DFT results

When As3In5Sb2 (space group No. 44) is calculated with r²SCAN, the average volume per atom is 31.1 Å3/atom.
We ran PET-OMat-S (machine-learned potential) on PbGeSi6 (space group Amm2) (remark: without LO-TO splitting) and found that its highest-frequency Γ mode without LO–TO splitting is 467 cm⁻¹.
We ran LDA on Ca2InGaAs2 (space group P4mm) (at 3 GPa) and found that its electronic DOS in a window of about ±0.2 eV centered on the Fermi energy is 0.301 states/eV per atom.
We ran MS2 on CaGa3Mg (space group No. 119) (with the lattice vectors of CaZnGa3) and found that its electronic DOS in a window of about ±0.2 eV centered on the Fermi energy is 0.227 states/eV per atom.
When HgMg3Mn2S6 (space group No. 156) is calculated with r²SCAN (remark: not the ground state), the minimum optical phonon frequency ω_min at the Γ point (imaginary modes negative) is 25.05 cm⁻¹.
We ran r²SCAN on MgLaAl2 (space group P4/mmm) and found that its minimum optical phonon frequency ω_min at the Γ point (imaginary modes negative) is 89.33 cm⁻¹.
We ran PET-OMAD-S (machine-learned potential) on Al2Ru (space group No. 63) and found that its Debye characteristic temperature from elastic data is 541.8 K. Measurements on Al2Ru (orthorhombic TiSi2 type, Fddd) find a Debye temperature of 520 K (ceramic, from elastic constants, ultrasonic pulse echo).
When cristobalite-type boron arsenate ((110) biaxial strain, ε = -2.4%) is calculated with r²SCAN, the unit cell dimension c is 6.660 Å, the crystallographic density D_x is 3.723 g/cm3, the mean nearest-neighbor separation is 1.504 Å, the shortest O–X distance (X in the first shell) is 1.466 Å, the maximum distance from O to its first-shell neighbors is 1.468 Å and the lattice strain Δd/d_0 of the (110) planes is 1.669 %. When unstrained BAsO4 (I-4) is measured, a = 4.458, c = 6.796 Å. When unstrained BAsO4 (tetragonal, I-4) is measured, the density is 3.64 g/cm³ (298 K).